ordered Ga0.5Al0.5Sb (P-4m2)
functional: DFT (r2SCAN)
cell volume per atom: 29.2 Å3/atom

CuScS2 (P-42_1m)
functional: DFT (r2SCAN)
cell volume per atom: 17.7 Å3/atom
experiment: CuScS2 (P3m1): volume 18.40 Å³/atom (diffraction)

CoAgS2 (C2/m)
functional: hybrid DFT (HSE06)
cell volume per atom: 17.3 Å3/atom

Fr3HBr2 (P-3m1)
functional: PBE0+SOC
cell volume per atom: 46.6 Å3/atom